According to DFT-PBEsol, Ga5P4Sb in R3m, #160 (at 1.5 GPa) has a volume of 21 A^3/atom.
At the DFT-PBEsol level, La2GeSi in Pmc2_1, #26 shows a volume of 25 A^3/atom.
According to PET-OMAD-S (machine-learned potential), Ge3Sn in C2/m, #12 has a volume of 26 A^3/atom.
According to r2SCAN+SOC, MgRh2ZnGa2 in P-3m1, #164 has a volume of 14 A^3/atom.
According to HSE12, InTi2C in R3m, #160 has a volume of 15 A^3/atom.
At the r2SCAN+D3(BJ)-ATM level, SrTiO3 in P2_1/m, #11 shows a volume of 16 A^3/atom. In experiments on SrTiO3 (Pm-3m), the volume is 11.91 Å³/atom (diffraction).
At the DFT (LDA) level, ScNi4Sb in F-43m shows a volume of 13 A^3/atom.
According to BLYP, rhombohedral KNbO3 in R3m (+1.5% uniaxial strain along [11-20]) has a volume of 14 A^3/atom. As measured, unstrained KNbO3 (P4mm) has a volume of 12.98 Å³/atom (diffraction).
At the DFT-PBEsol level, PdPbF6 in R-3 (remark: doubtful: two programs disagree under PBEsol) shows a volume of 16 A^3/atom.
According to DFT-r2SCAN, Pb3Sn2S5 in Immm has a volume of 26 A^3/atom.
According to r2SCAN+D3(BJ), trigonal Se in P3121 (at 6 GPa) has a volume of 22 A^3/atom. Experimentally, Se (P3221) at ambient pressure has a volume of 27.10 Å³/atom (diffraction).
According to HSE12s, Hf10PbSi in C2/m, #12 has a volume of 22 A^3/atom.
At the DFT-HSE06 level, Ag2InGaSeTe3 in P1, #1 shows a volume of 31 A^3/atom.
According to HISS, LaHgHfAs3 in P2_1/m, #11 has a volume of 23 A^3/atom.
At the DFT-r2SCAN level, LaAgInGa2 in Imm2, #44 shows a volume of 22 A^3/atom.
According to DFT-r2SCAN, TaB4 in P63/mmc has a volume of 9 A^3/atom.